{"formula": "Cs3At2IBr3Cl3", "sg": "Cm", "case": "in the Fr3At2IBr3Cl3 lattice", "xc": "M11", "calculated min. direct gap [eV]": 7.703}
{"formula": "MnNi2SnN", "sg": "P4/mmm", "xc": "PBEsol", "V/N [Å3/atom]": 11.5}
{"formula": "corundum-type vanadium(III) oxide", "case": "(10-10) in-plane biaxial strain of -2.4%", "xc": "PBEsol", "calculated band-gap energy [eV]": 0.00, "experiment": "unstrained V2O3 (phase not stated): band gap 0.6 eV (approximate, insulating phase below about 150 K)"}
{"formula": "MoGa2Al", "sg": "I4/mmm", "xc": "HSE06", "lowest q = 0 optical phonon frequency ν_opt (minus sign if imaginary) [cm^-1]": 145.7}
{"formula": "indium(III) oxide", "sg": "R3m", "xc": "SCAN", "V/N [Å3/atom]": 13.4, "experiment": "In2O3 (R-3c): volume 12.61 Å³/atom (diffraction)"}
{"formula": "TeSe2", "sg": "C2/m", "case": "+2% [001] uniaxial strain", "xc": "optPBE-vdW", "lowest q = 0 optical phonon frequency ν_opt (minus sign if imaginary) [cm^-1]": -68.66}
{"formula": "Na2CdS2", "sg": "P3m1", "xc": "PBEsol", "second-order elastic constant C13 [GPa]": 20.20, "second-order elastic constant C33 [GPa]": 38.05, "second-order elastic constant C44 [GPa]": 17.37, "ν_VRH": 0.295, "polycrystalline longitudinal elastic wave velocity vl [km s⁻¹]": 4.047, "aggregate shear-wave velocity VS [km s⁻¹]": 2.180}
{"formula": "rutile vanadium dioxide", "case": "at p = 4.5 GPa", "xc": "LDA", "V/N [Å3/atom]": 9.2, "experiment": "VO2 (P42/mnm) at ambient pressure: volume 9.77 Å³/atom (diffraction)"}
{"formula": "MoCoAl2", "sg": "P4/mmm", "xc": "HISS", "remark": "not the ground state; doubtful", "B0 [GPa]": 168}
{"formula": "CdY2PbO6", "sg": "R3", "xc": "PBEsol", "average electron effective mass [m0]": 0.44}
{"formula": "CsCl-type CoSi", "sg": "Pm-3m", "xc": "WC", "net magnetic moment μ [μ_B/atom]": 0.26}
{"formula": "Na2LiAg3C6", "sg": "R32", "xc": "MGGAC", "harmonic average of the effective mass of holes over crystal directions [m0]": 1.503}